| formula | symmetry | system | method | remark | result | expt. |
|---|---|---|---|---|---|---|
| SnPtS4 | C2/m | +2% biaxial strain in the (100) plane | PBE0@PBE | - | calculated bandgap 1.53 eV | - |
| Cr2CuK3O8 | P-3m1 | - | PBE+U | doubtful | electron effective mass 3.40 m_e | - |
| rock-salt NdSe | Fm-3m | - | PBE+U | without LO-TO splitting | ω_max(Γ) 175 cm^-1 | - |
| NbTi2N3 | Immm | under biaxial strain of +1.5% in the (001) plane | DFT (r2SCAN) | - | longest Nb bond length in the first coordination shell 2.202 Å; (001) out-of-plane strain -1.063 % | - |
| SnSi4C5 | I-4m2 | under +5.4% shear between [100] and [001] | DFT (PBE) | doubtful | static εr 11.4 | - |
| Hf3ZrO8 | Amm2 | - | DFT (PBEsol) | doubtful | hole effective mass (harmonic mean over directions) 1.278 m_e | - |
| SiC | P3m1 | +3% biaxial strain in the (10-10) plane, other dimensions held | GFN1-xTB (tight binding) | - | electron effective mass 0.64 m_e | unstrained SiC (alpha, wurtzite, P63mc): electron mass 0.6 m_e (300 K) |
| Al2GaN3 | P-3m1 | under biaxial strain of +3.6% in the (10-10) plane | PET-OMAD-S (machine-learned potential) | - | atomic volume 9.2 Å3/atom | - |
| alpha-ThSi2-type SrSi2 | - | uniaxial strain ∥ [001]: +1.2% | DFT (r2SCAN) | - | atomic volume 22.9 Å3/atom | unstrained SrSi2 (I41/amd): volume 22.63 Å³/atom (diffraction) |
| Ru2CeCdO6 | R32 | pressure: 2 GPa | DFT (PBEsol) | - | magnetic moment per atom 0.19 μ_B/atom | - |
| Pb2SnSeTe2 | Imm2 | +1.6% biaxial strain in the (010) plane, other dimensions held | DFT (r2SCAN) | - | calculated bandgap 0.54 eV | - |
| Hg3CdMgTe5 | Imm2 | - | DFT (PBEsol) | - | GH 13.22 GPa; Hill Young's modulus EH 35.75 GPa; νH 0.352; polycrystalline longitudinal sound velocity 2.944 km/s; polycrystalline transverse sound velocity 1.407 km/s; Debye temperature ΘD from the average sound velocity 145.1 K | - |
| BiSbSe3 | R3m | - | r²SCAN+D3(BJ) | - | calculated bandgap 0.38 eV | - |
| MoW3 | R-3m | under biaxial strain of +2% in the (0001) plane | SCAN | - | average DOS within approximately ±0.2 eV of the Fermi level 0.456 states/eV per atom; avg. Fermi velocity vF 8.000 10⁵ m/s | - |
| RuHfSr2O6 | C2/m | - | DFT (PBE) | - | average DOS within approximately ±0.2 eV of the Fermi level 0.282 states/eV per atom; spin polarization near the Fermi level -98.91 % | - |
| RuMgP2 | R3m | pressure: 4 GPa | PET-OMAD-S (machine-learned potential) | - | atomic volume 19.2 Å3/atom | - |
| ReSeTe | P-6m2 | - | DFT (PBE) | - | magnetic moment per atom 0.11 μ_B/atom | - |
| In3GaS6 | R3 | -1.5% biaxial strain in the (0001) plane | DFT (PBEsol) | - | calculated Eg (direct) 0.675 eV | - |
| MnP-type PtSi | - | pressure: 12 GPa | DFT-LDA | - | average DOS within approximately ±0.2 eV of the Fermi level 0.219 states/eV per atom | - |
| SnNiZr half-Heusler | - | under biaxial strain of +1% in the (001) plane | DFT-LDA | - | E_strain 3.417 meV per atom; mean in-plane normal stress in the tension-positive convention 2.984 GPa | - |
| ZnAgMg2 | Fm-3m | - | PET-OMAD-S (machine-learned potential) | - | lowest ω_opt(Γ) (< 0 if imaginary) 92.41 cm^-1 | - |
| VTiHf2O8 | Cm | uniaxial strain ∥ [001]: -2.25% | DFT (PBEsol) | doubtful | electron effective mass 2.44 m_e | - |
| Sn2Ge2SeTe3 | Pm | [100] axis strained by -2.25%, remaining dimensions unchanged | DFT-LDA | doubtful: the gap is so narrow that the bands may be crossed or inverted | calculated bandgap 0.04 eV | - |
| HgCdZnSe3 | P3m1 | - | PET-OMat-S (machine-learned potential) | - | GH 17.54 GPa; Hill Young's modulus EH 46.67 GPa; elastic modulus C11 71.38 GPa; elastic modulus C12 32.27 GPa; elastic modulus C13 30.72 GPa; elastic modulus C33 83.75 GPa | - |
| WMo3Te8 | Imm2 | +2% biaxial strain in the (010) plane, other dimensions held | DFT (PBE) | - | hole effective mass (harmonic mean over directions) 1.262 m_e | - |
| InSc3N4 | P21/m | uniaxial strain ∥ [100]: -0.75% | DFT (PBE) | - | hole effective mass (harmonic mean over directions) 0.565 m_e; E_strain 0.683 meV per atom; uniaxial stress (+ tensile, − compressive) -2.398 GPa | - |
| MgGeP2 | Pna21 | - | vdW-DF-cx | - | electron effective mass 0.43 m_e | - |
| Si3C5 | P-43m | - | DFT (PBE) | - | lowest ω_opt(Γ) (< 0 if imaginary) 386.5 cm^-1 | - |
| FeInZn2O5 | P63/mmc | - | DFT (r2SCAN) | - | maximum site-projected spin moment 4.140 μB | - |
| CaMg5SnGeO2 | Amm2 | - | MACE-MPA-0 (machine-learned potential) | - | formation energy per atom -1.20 eV per atom | - |
| Al2In2PSbAs2 | C2 | - | PET-OMAD-S (machine-learned potential) | - | atomic volume 26.0 Å3/atom | - |
| In2Au | Fm-3m | - | WC | - | average DOS within approximately ±0.2 eV of the Fermi level 0.350 states/eV per atom; avg. Fermi velocity vF 11.60 10⁵ m/s | - |